DFT results

Q: What does r2SCAN give for YRhTe (F-43m)?
A: The maximum longitudinal piezoelectric coefficient e_33* is 0.13 C m⁻², the maximum longitudinal piezoelectric strain coefficient is 1.4 pC/N, the largest piezoelectric shear constant d is 2.4 pC/N, the absolute hydrostatic piezoelectric constant d_h is 0.0 pC/N, the maximum g_33 over all directions is 8.2 mV m/N and the maximum piezoelectric coupling k² for the thickness mode is 0.1 %.

Q: What does PBEsol give for Ca3Rh2Ga3 (Pnma)?
A: The Drude plasma frequency is 1.9 eV, the square root of the mean-square Fermi velocity is 0.24 ×10⁶ m/s, the DOS at E_F summed over both spin channels is 0.53 per eV per atom, the electron-phonon interaction constant λ_el-ph is 0.41, the transport electron-phonon coupling constant is 0.42 and the median phonon energy weighted by α_tr²F(ω)/ω is 10 meV.

Task: estimate the r2SCAN+rVV10 result for CsPSeS2 (Immm).
Answer: specific heat c_v at 298 K 0.361 J/(g K)

Task: estimate the r2SCAN+U and HSE06 result for SrCo2V2O8 (I41cd).
Answer: elastic constant C11 157 GPa, elastic constant C12 67.0 GPa, elastic constant C13 64.2 GPa, elastic constant C33 144 GPa, elastic constant C44 48.3 GPa and elastic constant C66 43.1 GPa

Task: estimate the r2SCAN+rVV10 result for HgP2 (R3m).
Answer: avg. on-site spring constant k of Hg 17 N/m and avg. on-site spring constant k of P 185 N/m

Task: estimate the r2SCAN result for LaYO2(CN2) (P3m1).
Answer: maximum longitudinal piezoelectric coefficient e_33* 0.14 C m⁻², absolute hydrostatic piezoelectric constant d_h 0.4 pC/N, maximum piezoelectric coupling k² for the thickness mode 0.1 %, largest thickness-shear coupling k² 0.3 %, thin-film piezo coefficient e31f (max.) 0.16 C m⁻² and maximum harvesting FOM (e_31,f)²/(ε_0ε_r) 0.25 GPa

Task: estimate the r2SCAN result for CaTi2SnO6 (Amm2) (remark: signs depend on the cell's orientation).
Answer: electronic contribution to the Pockels coefficient r51 -3.52 pm/V, electronic contribution to the Pockels coefficient r42 -3.35 pm/V, electronic contribution to the Pockels coefficient r13 -3.34 pm/V, electronic contribution to the Pockels coefficient r23 -3.14 pm/V and electronic contribution to the Pockels coefficient r33 -1.50 pm/V

Task: estimate the r2SCAN result for Pt3Te2 (R32).
Answer: resistivity at 300 K with current parallel to a 21 μΩ·cm and resistivity parallel to c at 300 K 23 μΩ·cm

Task: estimate the r2SCAN+rVV10 result for AgGaTeSe (Cc).
Answer: largest phonon frequency in the Brillouin zone 255 cm⁻¹, highest zone-centre LO frequency 255 cm⁻¹, average phonon frequency ⟨ω⟩ 128 cm⁻¹, Debye characteristic temperature from the first moment of the phonon spectrum 245 K, largest frequency gap in the phonon band structure 29 cm⁻¹ and zero-point vibrational energy (ZPVE) 23.7 meV per atom

Task: estimate the r2SCAN result for CuScS2 (C2/m) (remark: without LO-TO splitting).
Answer: ω_max(Γ) 355 cm⁻¹

Task: estimate the r2SCAN+rVV10 result for tetradymite-type Bi2Te2Se (at 600 K).
Answer: lattice thermal conductivity κ_L in the a direction 1.2 W/(m K) and lattice thermal conductivity along the b axis 1.2 W/(m K)

Q: What does r2SCAN + SOC give for holes in AgCu3In4Te8 (P1) (remark: The undoped crystal's own electrons and holes change the coefficient by 10 μV/K or more up to 10¹⁸ per cm³ at 600 K and up to 10¹⁹ at 900 K, and the second set's often at heavier doping and lower temperature too. Those values, of which some even have their sign reversed, hang on the gap, and on giving electrons and holes the same relaxation time. r2SCAN usually makes a gap too narrow. HSE06 gives these bands a gap of 0.75 eV)?
A: The S (300 K, doping 1e+18 cm⁻³) is 445 μV/K, the S (300 K, doping 1e+19 cm⁻³) is 252 μV/K, the S (300 K, doping 1e+20 cm⁻³) is 96 μV/K and the S (300 K, doping 1e+21 cm⁻³) is 24 μV/K.

Q: What does r2SCAN+rVV10 give for CuSb2F12 (P-1) (at 300 K)?
A: The lattice thermal conductivity along the b axis is 2.1 W/(m K).

Task: estimate the r2SCAN and HSE06 result for Bi13O20 (I23).
Answer: elastic constant C11 123 GPa, elastic constant C12 25.2 GPa and elastic constant C44 25.5 GPa

Task: estimate the HSE06 + SOC result for p-type carriers in ZnInGaSe4 (I-4).
Answer: maximum S²σ/τ at 300 K 8.1 ×10¹⁰ W/(m K² s), maximum S²σ/τ at 600 K 29 ×10¹⁰ W/(m K² s) and maximum S²σ/τ at 900 K 55 ×10¹⁰ W/(m K² s)

Task: estimate the r2SCAN + SOC result for CuAu-ordered CuInSe2 (remark: The undoped crystal's own electrons and holes change the coefficient by 10 μV/K or more up to 10¹⁹ per cm³ at 300 K, up to 10²⁰ at 600 K and up to 10²⁰ at 900 K, and the second set's often at heavier doping and lower temperature too. Those values, of which some even have their sign reversed, hang on the gap, and on giving electrons and holes the same relaxation time. r2SCAN usually makes a gap too narrow).
Answer: intrinsic S_aa(300 K) -67 μV/K, intrinsic S_aa(600 K) -58 μV/K, intrinsic S_aa(900 K) -49 μV/K, c-axis Seebeck coefficient α_c (undoped, T = 300 K) -75 μV/K, c-axis Seebeck coefficient α_c (undoped, T = 600 K) -72 μV/K and c-axis Seebeck coefficient α_c (undoped, T = 900 K) -67 μV/K

Q: What does r2SCAN give for Li2ZnSnSe4 (Pc) (remark: signs depend on the cell's orientation)?
A: The linear EO (Pockels) coefficient r11 is 3.43 pm/V, the linear EO (Pockels) coefficient r21 is -1.62 pm/V, the linear EO (Pockels) coefficient r62 is -1.61 pm/V, the linear EO (Pockels) coefficient r31 is -1.46 pm/V, the linear EO (Pockels) coefficient r53 is -1.31 pm/V and the linear EO (Pockels) coefficient r42 is -0.61 pm/V.

Q: What does HSE06 + SOC give for free carriers (electrons) in Rb2PtC2 (P-3m1)?
A: The maximum S²σ/τ at 300 K is 12 ×10¹⁰ W/(m K² s), the maximum S²σ/τ at 600 K is 32 ×10¹⁰ W/(m K² s) and the maximum S²σ/τ at 900 K is 51 ×10¹⁰ W/(m K² s).

Q: What does r2SCAN give for SrMg2Ti2O7 (Imm2)?
A: The powder SHG coefficient is 9.08 pm/V, the largest nonlinear optical coefficient d with fundamental and second harmonic polarised in the same direction is 12.5 pm/V and the Miller's delta is 0.200 pm/V.

Q: What does r2SCAN+rVV10 give for SrSn2As2 (R-3m)?
A: The cell volume per atom is 28 A^3/atom.
Experiment gives SrSn2As2 (R-3m) a volume of 27.27 Å³/atom (diffraction).

Q: What does r2SCAN + SOC give for holes in Ti3SnO8 (Immm)?
A: The maximum S²σ/τ at 300 K is 6.0 ×10¹⁰ W/(m K² s), the maximum S²σ/τ at 600 K is 16 ×10¹⁰ W/(m K² s) and the maximum S²σ/τ at 900 K is 27 ×10¹⁰ W/(m K² s).

Task: estimate the r2SCAN result for Hf7TiO16 (P1).
Answer: powder SHG coefficient 4.95 pm/V, largest nonlinear optical coefficient d with fundamental and second harmonic polarised in the same direction 8.87 pm/V and Miller's delta 0.081 pm/V

Task: estimate the r2SCAN result for thiospinel CuTi2S4 (Fd-3m).
Answer: ΔH_f -1.4 eV/atom

Q: What does r2SCAN give for Rb2TiTeO6 (R3) (at 300 K)?
A: The third-order force as a percentage of the second-order force for classical thermal displacements is 14, the percentage contribution of four-phonon processes to the scattering of heat-carrying phonons is 8 and the off-diagonal contribution to lattice thermal conductivity in percent is 7.